DFT results

Q: What does r²SCAN+rVV10 give for Cd2Zn3S3Te2 [R3m]?
A: The volume per atom is 25.1 Å³/atom.

Q: What does PET-OMat-S (machine-learned potential) give for Ti₃Ru [Fm-3m] (under an applied pressure of 10 GPa)?
A: The volume per atom is 14.7 Å³/atom.

Q: What does r²SCAN give for Sb₂SSe₂ [Cc] (remark: doubtful: it relaxed to a cell whose proportions differ from the given one's by over 8%)?
A: The volume per atom is 34.1 Å³/atom.

Q: What does EAM (force field) give for PtPd2Cu9 [I4/mmm] (I4/mmm order with 67% unlike pairs)?
A: The volume per atom is 12.3 Å³/atom.

Task: estimate the r²SCAN result for AgMnTiS₄ [Imma].
Answer: volume per atom 19.6 Å³/atom

Q: What does r²SCAN+rVV10 give for C₂H₈N₆NiS₂ [P2₁/c] (under an applied pressure of 4 GPa)?
A: The volume per atom is 8.5 Å³/atom.
Measurements on C2H8N6NiS2 (P21/c) at ambient pressure find a volume of 10.35 Å³/atom (293 K, diffraction).

Task: estimate the r²SCAN result for Zr4Pt4SnGeSi2 [Pm] (+2.4% uniaxial strain along [001]).
Answer: volume per atom 20.0 Å³/atom

Task: estimate the GGA-PBEsol result for Zr₂PtNi [Amm2].
Answer: volume per atom 17.6 Å³/atom

Task: estimate the GGA-PBEsol result for Ti₂AlCN₂ [I4mm] (under an applied pressure of 8 GPa).
Answer: volume per atom 9.0 Å³/atom

Q: What does GGA-PBEsol give for LiNbO3-type zinc metastannate [R3c]?
A: The volume per atom is 11.3 Å³/atom.

Q: What does GGA-PBEsol give for Fe₅CoNi₂ [I4/mmm] (-1% biaxial strain parallel to (001))?
A: The volume per atom is 10.8 Å³/atom.

Task: estimate the HSE result for silver indium selenide (AgInSe₂) [P4₂/m] (uniaxially strained by -0.5% along [100]).
Answer: volume per atom 38.1 Å³/atom
In the lab, unstrained AgInSe2 (I-42d) shows a volume of 27.00 Å³/atom (diffraction).